crystal & symmetry & case & measured & theory & remark & result \\
\hline
zinc-blende GaAs & F-43m & - & volume = 22.59 Å³/atom (diffraction) & CHGNet 0.3.0+D3(BJ) (machine-learned potential) & - & volume per atom 22.4 Å³/atom \\
delta-TiH2 & Fm-3m & - & volume = 7.25 Å³/atom (diffraction) & PET-OMat-S (machine-learned potential) & - & volume per atom 7.2 Å³/atom \\
K4ZnAs2 & R-3m & -1% (0001) biaxial strain & - & PBEsol & - & strain component in the direction normal to (0001) 0.361 % \\
AlB3N4 & P-43m & +1.12% shear deformation between [110] and [001] & - & PBEsol & - & VRH shear modulus G 243.8 GPa; E_VRH 581.7 GPa; elastic strain energy 0.806 meV/atom; τ 3.315 GPa; polycrystalline Poisson's ratio ν (Hill average) 0.193 \\
Rb2PdC2 & P-3m1 & - & volume = 26.30 Å³/atom (diffraction) & PBE & - & volume per atom 27.2 Å³/atom \\
VWGe4 & P4/mmm & - & - & r2SCAN & - & c-axis resistivity scaling figure of merit (ρ0λ) 41.21 10⁻¹⁶ Ω m² \\
Ni3Pb & Pm-3m & - & - & WC & doubtful: the average over energy may be far from the value at the Fermi level itself, and can even change the other way & density of electronic states g(E) within roughly 0.2 eV on either side of the Fermi level 0.709 states/eV per atom; average Fermi velocity 1.357 10⁵ m/s \\
YIr2 & Fd-3m & in the unit cell of YAl2 & unstrained YIr2 (Fd-3m): band gap = 0 eV (a metal, no gap) & PBE & - & theoretical band gap 0.00 eV \\
O3-NaCoO2 & R-3m & - & thermal conductivity = 37 W/(m K) (in the basal plane, 300 K) & PBEsol & - & lowest optical-branch frequency at the BZ center (negative for an imaginary mode) 197.8 1/cm; average lattice thermal conductivity at room temperature 35.12 W/mK; in-plane (⊥ c) lattice thermal conductivity at room temperature 46.18 W/mK; mean κ_lat of the monoisotopic crystal at room temperature 35.14 W/mK \\
Ti2HfCN2 & P3m1 & - & - & PBEsol & - & theoretical band gap 0.00 eV \\
Ru3Pt & P-6m2 & - & - & PBE & - & volume per atom 14.3 Å³/atom \\
Ba3SrF8 & Pm-3m & - & - & PET-OMAD-S (machine-learned potential) & - & volume per atom 18.5 Å³/atom \\